First-principles data

Task: estimate the DFT-PBEsol result for MnCoCuAl [F-43m].
Answer: density 7.185 g/cm³, mean distance to the nearest neighbour 2.485 Å, mean distance from Co to its 8 nearest neighbours 2.485 Å and mean distance from Cu to its 8 nearest neighbours 2.485 Å

Task: estimate the DFT (r2SCAN) result for Pt4In [Imma].
Answer: energy of formation -0.29 eV/atom

Task: estimate the HISS result for the (1 0 0) surface of perovskite InCrO<sub>3</sub> (film thickness 8.0 Å) (remark: not the ground state).
Answer: net moment 0.60 μB/atom

Q: What does DFT (r2SCAN) give for the (1 0 1) surface of ordered CoIn<sub>0.2</sub>Al<sub>0.8</sub> [No. 123] (film thickness 8.4 Å)?
A: The work function is 3.95 eV.

Q: What does hybrid DFT (HSE06) give for CdGaSbSe [R3m]?
A: The calculated smallest direct gap is 0.875 eV and the hole mass (harmonic mean over directions) is 0.124 m_e.

Task: estimate the DFT (r2SCAN) result for the (1 1 0) surface of NbNi<sub>2</sub>Al [No. 123] (film thickness 5.9 Å).
Answer: work function 4.40 eV

Task: estimate the SCAN result for a cadmium-for-titanium substitution in rhombohedral BaTiO<sub>3</sub> (1-in-7 replacement).
Answer: net spin moment of the cell 2 μB and largest spin moment on one atom 0.137 μB

Task: estimate the DFT-PBEsol result for RuNiCuAl<sub>2</sub> [No. 107] (remark: without LO-TO splitting).
Answer: top optical phonon 333 cm-1

Task: estimate the SevenNet-l3i5 (machine-learned potential) result for CuSnSbSe<sub>3</sub> [No. 11].
Answer: volume 25.8 Å³/atom

Q: What does optPBE-vdW give for CrCoPt<sub>2</sub> [No. 139] (remark: not the ground state)?
A: The volume is 13.8 Å³/atom.
When CrCoPt2 (P4/mmm) is measured, the volume is 13.66 Å³/atom (diffraction).

Task: estimate the hybrid DFT (HSE06) result for Li<sub>2</sub>CaPbCl<sub>6</sub> [No. 146].
Answer: calculated widest gap near the Fermi level 5.257 eV and calculated gap between filled and empty levels 5.257 eV

Q: What does DFT (LDA) give for the (110) surface of half-Heusler MgPdSb [F-43m] (19.9 Å film) (remark: doubtful: it includes the strain energy of another functional's geometry)?
A: The surface energy is 1.07 J/m2.